Simulation summary

* CdHf(PO4)2 [C2/m]: r2SCAN cell volume per atom 13.0 Å3/atom
* KGe$_2$SbBr$_8$ [P$\bar{1}$, #2]: r²SCAN+rVV10 cell volume per atom 33.5 Å3/atom
* Tl$_5$PaS$_5$ [C2/m, #12]: r²SCAN+rVV10 cell volume per atom 28.9 Å3/atom
* Y$_5$PtGa$_2$ [I4/mcm, #140]: r2SCAN cell volume per atom 25.1 Å3/atom
* Ba$_2$SrAg$_3$Bi$_4$ [P$\bar{4}$m2, #115]: r²SCAN+rVV10 cell volume per atom 31.7 Å3/atom
* K$_3$Li$_2$NbF$_9$ [P$\bar{3}$m1, #164]: r2SCAN cell volume per atom 13.7 Å3/atom
* MnNi3 [Cmmm]: r2SCAN cell volume per atom 11.3 Å3/atom; vs experiment: MnNi3 (Pm-3m): volume 11.60 Å³/atom (diffraction)
* Li$_3$Sm$_2$DySe$_6$ [C2/m, #12]: r2SCAN cell volume per atom 23.9 Å3/atom